ordered Ba1.5Sr0.5Ag2Se3 (Cm, monoclinic), (100) biaxial strain, ε = -1% by optPBE-vdW → calculated E_gap 1.1 eV
SrRuZnH6 (R3m, rhombohedral) by HSE06 → theoretical density 4.441 g/cm3, average nearest-neighbor distance 1.796 angstrom, length of lattice vector a 4.768 angstrom, c-axis lattice parameter 14.82 angstrom, average distance from the Zn site to its 9 nearest neighbors 2.311 angstrom
β-MgAgSb (P4/nmm), +2.25% biaxial strain in the (100) plane by r2SCAN → lowest q = 0 optical phonon frequency ν_opt (minus sign if imaginary) 30.00 cm^-1
stannite Cu2HgGeS4 (I-42m, tetragonal), (110) biaxial strain, ε = -1% by r2SCAN → mean atomic volume 20 A^3/atom; vs experimental value: unstrained Cu2HgGeS4 (I-42m): volume 19.84 Å³/atom (diffraction)
B8 BaO, ε = +2.4% along [1-100], all other strain components zero by PBEsol+D3(BJ)+SOC → E(ε) − E(0) 4.085 meV/atom, stress along the uniaxial loading direction (positive for tension) 2.778 GPa
Ga4AlBN6 (R3, rhombohedral) by DD-PBE0+SOC → calculated direct gap Eg,dir 4.353 eV
Hf2NiAl (Pmm2, orthorhombic) by PBEsol → mean atomic volume 17 A^3/atom
LaFeSi3 (Fmm2, orthorhombic) by HSE06 → calculated E_gap 0.0 eV
AgCuMgSiTe4 (I-4) by PBEsol → lowest q = 0 optical phonon frequency ν_opt (minus sign if imaginary) 35.13 cm^-1
MoTi5N6 (P4/mmm) by PBEsol → bulk elastic modulus 311 GPa
MnP-type WP (Pnma) by optB88-vdW → density of states within about 0.2 eV of the Fermi energy 0.433 states/eV per atom
Pd5AlGe (P4/mmm, tetragonal) by SCAN (remark: doubtful: it includes the strain energy of another functional's geometry) → formation energy per atom -0.7 eV per atom
ZnTe (I4/m, tetragonal) by PBEsol → highest zone-center phonon frequency of the computed cell 212.5 cm^-1
Cu3AsS4 (P-43m, cubic), +1% uniaxial deformation along [110] by WC → calculated E_gap 0.0 eV; vs experimental value: unstrained Cu3AsS4 (phase not stated): band gap 1.24 eV (298 K)
Zn3PdAg (C2/c), at 7.5 GPa by r²SCAN+D3(BJ)+SOC → density of states within about 0.2 eV of the Fermi energy 0.255 states/eV per atom
MnS2 (R-3m), +3.6% biaxial strain in the (0001) plane by r²SCAN+rVV10 → length of lattice vector a 3.471 angstrom, c-axis lattice parameter 18.22 angstrom, theoretical density 3.119 g/cm3, average nearest-neighbor distance 2.369 angstrom, smallest first-neighbour distance of sulfur 2.369 angstrom, distance from sulfur to the furthest atom in its first coordination sphere 2.369 angstrom; vs experimental value: unstrained MnS2 (Pa-3): density 3.46 g/cm³